V2O5 [P-1]
functional: r2SCAN+D3(BJ)-ATM
G<sub>H</sub>: 22.39 GPa
Young's modulus (Voigt–Reuss–Hill average): 60.05 GPa
structural energy difference relative to the Pmmn form: 29.51 meV/atom

alpha-Sn [Fd-3m, #227]
functional: MACE-MPA-0 (machine-learned potential)
G<sub>H</sub>: 10.71 GPa
Young's modulus (Voigt–Reuss–Hill average): 29.25 GPa
elastic constant C<sub>11</sub>: 48.07 GPa
elastic constant C<sub>12</sub>: 30.22 GPa
elastic constant C<sub>44</sub>: 12.10 GPa
isotropic Poisson ratio (VRH): 0.365
measured: C11 69 GPa (semiconducting form), C12 29 GPa (diamond), C44 36.2 GPa (gray tin, 300 K); Sn (I41/amd): Young's modulus 55 GPa (298 K), Poisson's ratio 0.36; Sn (body-centred tetragonal, I41/amd): shear modulus 19 GPa

NaInF<sub>4</sub> [R-3m, #166]
functional: PBEsol
G<sub>H</sub>: 26.34 GPa
Young's modulus (Voigt–Reuss–Hill average): 69.39 GPa
elastic constant C<sub>11</sub>: 114.3 GPa
elastic constant C<sub>12</sub>: 66.51 GPa
elastic constant C<sub>13</sub>: 36.46 GPa

Hg4SeTe3 [P-43m]
functional: Stillinger-Weber (force field)
G<sub>H</sub>: 15.23 GPa
Young's modulus (Voigt–Reuss–Hill average): 41.01 GPa
elastic constant C<sub>11</sub>: 59.55 GPa
elastic constant C<sub>12</sub>: 36.82 GPa
elastic constant C<sub>44</sub>: 18.53 GPa
isotropic Poisson ratio (VRH): 0.346

Cd<sub>2</sub>AsI [P3m1, #156]
functional: PET-OMAD-S+D3(BJ) (machine-learned potential)
G<sub>H</sub>: 8.57 GPa
Young's modulus (Voigt–Reuss–Hill average): 23.59 GPa
elastic constant C<sub>11</sub>: 69.82 GPa
elastic constant C<sub>12</sub>: 42.07 GPa
elastic constant C<sub>13</sub>: 9.73 GPa
elastic constant C<sub>33</sub>: 44.51 GPa

CdZnSe<sub>2</sub> [P-4m2, #115]
functional: Stillinger-Weber (force field)
G<sub>H</sub>: 29.46 GPa
Young's modulus (Voigt–Reuss–Hill average): 75.85 GPa
elastic constant C<sub>11</sub>: 110.4 GPa
elastic constant C<sub>12</sub>: 31.61 GPa
elastic constant C<sub>13</sub>: 40.90 GPa
elastic constant C<sub>33</sub>: 87.85 GPa

NbMo<sub>2</sub>Si<sub>6</sub> [C222, #21]
functional: MACE-MPA-0 (machine-learned potential)
G<sub>H</sub>: 161.9 GPa
Young's modulus (Voigt–Reuss–Hill average): 398.9 GPa
isotropic Poisson ratio (VRH): 0.232
longitudinal acoustic velocity (polycrystalline average): 8.764 km s⁻¹
polycrystalline shear wave velocity: 5.177 km s⁻¹
θ<sub>D</sub>^el: 711.1 K

Sr2BiVO6 [P4/mmm]
functional: MACE-MPA-0 (machine-learned potential)
remark: not the ground state
G<sub>H</sub>: 61.77 GPa
Young's modulus (Voigt–Reuss–Hill average): 158.8 GPa
elastic constant C<sub>11</sub>: 243.6 GPa
elastic constant C<sub>12</sub>: 54.75 GPa
elastic constant C<sub>13</sub>: 64.52 GPa
elastic constant C<sub>33</sub>: 256.1 GPa

Mg<sub>2</sub>Sn [Fm-3m, #225], on the lattice of Mg2Ge
functional: PBEsol
G<sub>H</sub>: 37.28 GPa
Young's modulus (Voigt–Reuss–Hill average): 97.61 GPa
elastic constant C<sub>11</sub>: 126.9 GPa
elastic constant C<sub>12</sub>: 64.28 GPa
elastic constant C<sub>44</sub>: 41.91 GPa
isotropic Poisson ratio (VRH): 0.309

In<sub>3</sub>GaP<sub>4</sub> [P-43m, #215]
functional: PBE
G<sub>H</sub>: 34.89 GPa
Young's modulus (Voigt–Reuss–Hill average): 88.37 GPa
elastic constant C<sub>11</sub>: 94.32 GPa
elastic constant C<sub>12</sub>: 47.43 GPa
elastic constant C<sub>44</sub>: 45.54 GPa

Sc5Ga2N7 [C2/m]
functional: SevenNet-l3i5 (machine-learned potential)
G<sub>H</sub>: 113.7 GPa
Young's modulus (Voigt–Reuss–Hill average): 284.9 GPa

Zn<sub>5</sub>HgTe<sub>6</sub> [P3m1, #156]
functional: PET-OMat-S (machine-learned potential)
G<sub>H</sub>: 18.14 GPa
Young's modulus (Voigt–Reuss–Hill average): 47.22 GPa
elastic constant C<sub>11</sub>: 67.84 GPa
elastic constant C<sub>12</sub>: 27.18 GPa
elastic constant C<sub>13</sub>: 22.72 GPa
elastic constant C<sub>33</sub>: 75.68 GPa